fcc copper | DFT (LDA) | cell volume per atom: 11 Å³/atom [experimental value: volume = 11.81 Å³/atom (diffraction)]
Ir2GeSi2 in I4/mmm | DFT-PBEsol | calculated density: 10.78 g/cc | mean nearest-neighbour (NN) spacing: 2.499 Å | lattice parameter along the a axis: 4.076 Å | c lattice constant: 9.515 Å | average distance from the Ir site to its 4 nearest neighbors: 2.375 Å
ordered GeS₀.₅Te₀.₅ in Cm, No. 8, +2% biaxial strain in the (001) plane | PBE0 | computed VBM–CBM gap: 1.1 eV
orthorhombic barium titanate, -0.75% uniaxial strain along [001] | GW (G₀W₀@PBEsol) | computed direct band gap: 4.024 eV [experimental value: unstrained BaTiO3 (P4mm): smallest direct gap = 3.05 eV (298 K, optical absorption)]
SnGeSe2 in R-3m, +1% biaxial strain in the (0001) plane | PBEsol+SOC | cell volume per atom: 24 Å³/atom
Ag1 Ga1 Se1 Te1, sheet | DFT-HSE06 (remark: doubtful: this k-mesh is coarse for a metal) | workfunction: 5.8 eV
As1 P1 Sn1 Zn1 in I2₁2₁2₁, No. 24 | r²SCANh | computed VBM–CBM gap: 1.3 eV
SnCdO2 in Aem2 | DFT (LDA) | computed direct band gap: 1.611 eV
O6 Pb1 Sn1 Ti2 in P4/mmm, No. 123 | DFT-PBEsol | cell volume per atom: 12 Å³/atom
Au1 Ga3 in Amm2, No. 38, +3% shear strain between [010] and [100] | DFT-PBEsol | computed VBM–CBM gap: 0.0 eV
ordered Ge₀.₅Si₀.₅O₂ in C222₁, No. 20, -1% uniaxial strain along [001] | HSE06@PBE | computed VBM–CBM gap: 6.3 eV
LiBiO3 in R-3c | HSE06@PBE | computed direct band gap: 1.740 eV [experimental value: LiBiO3 (Pccn): optical gap = 1.63 eV (diffuse reflectance)]
high quartz (silica), +1.5% biaxial strain in the (10-10) plane, other dimensions held | DFT-PBE | strain energy per atom: 5.912 meV per atom | mean in-plane stress σ∥ (positive = tensile): 4.387 GPa
Al1 Ga5 N6 in P3m1, No. 156, +0.5% uniaxial strain along [11-20] | MACE-MPA-0 (machine-learned potential) | strain energy per atom: 0.242 meV per atom | uniaxial stress (+ tensile, − compressive): 1.347 GPa
Ge1 N4 Si2 in Pm, No. 6, -2.4% biaxial strain in the (100) plane | PET-OMAD-S (machine-learned potential) | strain energy per atom: 16.50 meV per atom | mean in-plane stress σ∥ (positive = tensile): -10.12 GPa
Ru3 Si2 Y1 in P6/mmm, No. 191, -2% biaxial strain in the (0001) plane | PET-OMAD-S (machine-learned potential) | strain energy per atom: 8.282 meV per atom | mean in-plane stress σ∥ (positive = tensile): -4.481 GPa
Ga1 O3 Sc1 in C2/m, No. 12 | DFT (LDA) | electron band mass: 1.11 m0
Hf1 O1 Se1, sheet, +0.5% biaxial strain in its plane | HSE06@PBE (remark: doubtful) | VBM depth below vacuum: 3.9 eV
Pb2Pd3Al in R-3m | PET-MAD-S 1.6 (machine-learned potential) | single-crystal elastic constant C44: 12.34 GPa
O4 Pt2 Si1 in Fd3̄m, No. 227 | DFT-PBEsol | cell volume per atom: 11 Å³/atom
Ca1 S1 Se4 in Pmn2₁, No. 31 | PBE0 | computed VBM–CBM gap: 1.9 eV
columbite titanium dioxide | DFT-PBEsol | cell volume per atom: 10 Å³/atom [experimental value: TiO2 (P42/mnm): volume = 10.41 Å³/atom (diffraction)]
ordered Si₀.₅Ge₂.₅N₄ in R3̄m, No. 166, +6.75% shear strain between [11-20] and [1-100] | HSE06@PBE | computed VBM–CBM gap: 2.7 eV
tantalum nitride (TaN) in I4₁md, No. 109, -1.5% biaxial strain in the (110) plane, other dimensions held | DFT-r2SCAN | strain energy per atom: 13.93 meV per atom | mean in-plane stress σ∥ (positive = tensile): -14.34 GPa
F6 Mg2 Ni1 in P4₂/mnm, No. 136 | DFT-r2SCAN | highest spin magnetic moment among all atomic sites: 1.780 Bohr magnetons
Li2 O1 Se1 Zn1 in P4/mmm, No. 123 | MACE-MPA-0 (machine-learned potential) | lowest optical phonon frequency at Γ (imaginary shown as negative): -89.69 1/cm
Ge4 Pt1 Ti3 in Pm, No. 6 | DFT (LDA) (remark: doubtful: it includes the strain energy of another functional's geometry) | heat of formation: -0.5 eV atom⁻¹
Fe1 Pt3 Ti2 in R3̄m, No. 166 | DFT-PBEsol (remark: doubtful) | net spin moment: 0.3 μ_B/atom
O6 Pb1 Sn1 Sr2 in P4/mmm, No. 123 | DFT-r2SCAN | lattice parameter along the a axis: 4.150 Å | c lattice constant: 8.316 Å | calculated density: 6.924 g/cc | mean nearest-neighbour (NN) spacing: 2.219 Å
Hf2ZrTiO8 in Cmmm, +1.2% biaxial strain in the (010) plane | DFT-PBEsol | cell volume per atom: 12 Å³/atom
Mo3 S5 Se3 Ta1 in P3m1, No. 156, +2% biaxial strain in the (0001) plane | r²SCAN+rVV10 | net spin moment: 0.1 μ_B/atom
In4 N6 Sc1 Y1 in Cm, No. 8 | rev-vdW-DF2 | computed direct band gap: 1.463 eV